Si: the Si(001) surface with 1 B, 1 P and 1 H added, and 1 Si removed, structure 7283dc
functional: our DFT code (PBEsol)
energy from the start: -0.67 eV

Ti$_{2}$CH$_{2}$ in P-3m1, trigonal
functional: DFT-r2SCAN
volume: 8.3 Å³/atom

niobium-doped WS$_{2}$ with a dopant concentration of 10^20 cm⁻³, grown at 900 °C and anion share 0.8
functional: VASP (PBEsol with hybrid band edges)
remark: an upper limit
log10 of the compensating charge per cm³: 12

ordered HfNI$_{0.5}$Cl$_{0.5}$ in P2$_{1}$/m, monoclinic
functional: DFT-r2SCAN
electronic permittivity by r2SCAN: 5.28

magnesium-doped GaN with a dopant concentration of 10^19 cm⁻³, annealed at 800 °C after growth at 1250 °C, an anion share of 0.9 and a hydrogen partial pressure of 10^−2 bar
functional: our DFT code (r²SCAN)
remark: hydrogen from H2 or its compound with the anion, whichever gives it the lower chemical potential
Fermi level at 300 K: 0.124 eV
acceptor level: 0.218 eV

ZnO, doped with 10^16.5 cm⁻³ Na, grown at 1100 °C with anion share 1 and 10^0 bar of hydrogen, annealed at 900 °C
functional: HSE (33% exact exchange) with charged-cell correction
remark: hydrogen from H2 or its compound with the anion, whichever gives it the lower chemical potential
acceptor level: 0.508 eV

InTeI in P21/c
functional: r²SCAN+rVV10
computed least direct gap: 1.96 eV

Ba$_{3}$Ca$_{2}$ThSi$_{3}$ in P4/nmm, tetragonal
functional: DFT-PBE
volume: 33.2 Å³/atom

SnS with a SnSe content of 50%, doped with 10^19.1 Na atoms/cm³ and 10^16.3 Cl atoms/cm³, after growth at 625 °C with anion share 1
functional: VASP (PBEsol with hybrid band edges)
remark: in holes, at the solubility limit
log10 of the doping limit per cm³: 20.38

TbAsS in Pnma, orthorhombic
functional: DFT-r2SCAN
density: 7.03 g/cm³
energy above competing phases: -73 meV/atom
states at Fermi level: 0.00 per eV per atom

melonite (nickel ditelluride)
functional: DFT-PBE
volume: 23.3 Å³/atom
experimental value: volume 22.94 Å³/atom (diffraction)

aluminum selenite in P6$_{3}$/m, hexagonal
functional: G0W0 from r²SCAN, before the exciton
computed band gap by G0W0, before the exciton: 7.71 eV